La2GaTe in P4/mmm | N12 | density of states within about 0.2 eV of the Fermi level 0.873 states/eV per atom | mean Fermi velocity 3.077 10⁵ m/s | energy relative to the Cmcm structure 126.5 meV/atom
Ti3S2Se2Te2 in P3m1 | r²SCAN+D3(BJ) | density of states within about 0.2 eV of the Fermi level 0.523 states/eV per atom
Mg3YTe4 in Cmmm, +1% equibiaxial strain in (001) | DFT (r2SCAN) | density of states within about 0.2 eV of the Fermi level 0.364 states/eV per atom | energy relative to the unstrained cell 1.546 meV/atom | mean in-plane stress, positive in tension 0.917 GPa
Pd4Ag5 in Immm, -1.5% biaxial strain in the (100) plane | DFT (PBEsol) | density of states within about 0.2 eV of the Fermi level 0.436 states/eV per atom | mean in-plane stress, positive in tension -3.742 GPa
gamma-Nb4N3, under uniaxial strain of +1.5% in the [110] direction, other dimensions fixed | DFT (r2SCAN) | density of states within about 0.2 eV of the Fermi level 0.372 states/eV per atom | energy relative to the unstrained cell 4.074 meV/atom | uniaxial stress, positive in tension 7.377 GPa
Ti3Cu4 in I4/mmm, +1.2% equibiaxial strain in (001) | OFR2 | density of states within about 0.2 eV of the Fermi level 0.427 states/eV per atom | spin polarisation near the Fermi level -5.58 % | largest spin moment on one atom 0.351 μB; vs experiment: unstrained Ti3Cu4 (I4/mmm): ordered moment 0.17 μB (single crystal, for Ti, 5 K, single-crystal neutron diffraction)
TaMo2Pt2Al4 in C222, under 4 GPa | HSE12s+SOC | density of states within about 0.2 eV of the Fermi level 0.578 states/eV per atom
Mn2Co3NiAu2N in Fmm2, -2.25% biaxial strain parallel to (001), zero out-of-plane strain | hybrid DFT (HSE06) | density of states within about 0.2 eV of the Fermi level 0.321 states/eV per atom | spin polarisation near the Fermi level -41.46 % | largest spin moment on one atom 3.583 μB
Na2ScTiSe4 in P2/m | optPBE-vdW (remark: doubtful) | density of states within about 0.2 eV of the Fermi level 0.472 states/eV per atom
A15 V3Sn, uniaxial strain ∥ [111]: -1.2% | DFT (r2SCAN) | density of states within about 0.2 eV of the Fermi level 1.415 states/eV per atom | energy relative to the unstrained cell 0.454 meV/atom | uniaxial stress, positive in tension -0.528 GPa
LaNiPtSn2 in P4/nmm | DFT (r2SCAN) | density of states within about 0.2 eV of the Fermi level 0.529 states/eV per atom
MgPdAu6 in I4/mmm | v2-sregTM | density of states within about 0.2 eV of the Fermi level 0.304 states/eV per atom
MnCo4Ga5 in P4/mmm | DFT (PBEsol) | density of states within about 0.2 eV of the Fermi level 0.478 states/eV per atom | spin polarisation near the Fermi level 1.17 % | largest spin moment on one atom 2.358 μB | magnetocrystalline anisotropy (positive for an easy axis) 0.051 meV/atom | magnetocrystalline anisotropy per volume (positive for an easy axis) 0.690 MJ/m³ | orbital moment of the most magnetic element 0.027 μB
MgHf2N in R3m | WC | density of states within about 0.2 eV of the Fermi level 0.610 states/eV per atom | mean Fermi velocity 3.487 10⁵ m/s
TaPt2Al5 in I4/mmm | r²SCAN+rVV10 | density of states within about 0.2 eV of the Fermi level 0.285 states/eV per atom
RuTe5 in Cmmm | hybrid DFT (HSE06) (remark: doubtful) | density of states within about 0.2 eV of the Fermi level 0.369 states/eV per atom